First-principles data

CaLa<sub>2</sub>O<sub>6</sub>V (R-3, no. 148); PBEsol+DMFT; largest paramagnetic-state d-shell local moment at long times: 0.973 μ_B; largest unscreened (instantaneous) d-shell local moment: 1.516 μ_B
Ba<sub>2</sub>H<sub>7</sub>Re (Cm, no. 8); PBEsol; directionally averaged hole effective mass (harmonic mean): 2.896 mₑ; VRH shear modulus G: 12.50 GPa; VRH Young's modulus: 33.90 GPa; ν<sub>VRH</sub>: 0.356; polycrystalline P-wave velocity: 3.165 km s⁻¹
wurtzite cadmium monosulfide, ε = +2% along [0001], all other strain components zero; PBEsol (remark: without LO-TO splitting); highest phonon wavenumber at q = 0 (without LO–TO splitting): 286 cm⁻¹; vs experiment: CdS (F-43m): highest zone-centre phonon 246 cm⁻¹ (film, 4.1 nm, 100 K, in situ resonant Raman)
AlB<sub>2</sub>N<sub>3</sub> (Cmc2<sub>1</sub>, no. 36), ε<sub>biax</sub> = +2% in the (001) plane; HSE06; calculated energy band gap: 5.6 eV
V6PtZn (Pm-3); r2SCAN+D3(BJ); V/N: 13 Å³ per atom
MgNi<sub>2</sub>Ti (Fm-3m, no. 225), at the lattice parameters of MgZrNi<sub>2</sub>; HSE06; net magnetization: 0.5 μ_B/atom
GaPSe<sub>4</sub> (P-42c, no. 112); r2SCAN+D3(BJ) (remark: without LO-TO splitting); highest phonon wavenumber at q = 0 (without LO–TO splitting): 446 cm⁻¹
CdSnPAs (I212121), +2% biaxial strain in the (100) plane, other dimensions held; PBEsol; strain energy per atom: 8.252 meV atom⁻¹; direction-averaged in-plane stress σ<sub>ip</sub> (positive for tension): 2.388 GPa
CdK<sub>2</sub>S<sub>4</sub>Th (P2/m, no. 10); r2SCAN; V/N: 27 Å³ per atom
AlAuCu (P3m1, no. 156); r2SCAN+SOC; density of electronic states g(E) within roughly 0.2 eV on either side of the Fermi level: 0.240 states/eV per atom; mean Fermi velocity ⟨v<sub>F</sub>⟩: 10.52 10⁵ m/s
Co<sub>6</sub>HfSc<sub>4</sub>Zr (I4/mmm, no. 139); r2SCAN; V/N: 16 Å³ per atom
AlAu<sub>2</sub>InZn (P3m1, no. 156); SevenNet-0 (machine-learned potential); bulk modulus B<sub>0</sub>: 85 GPa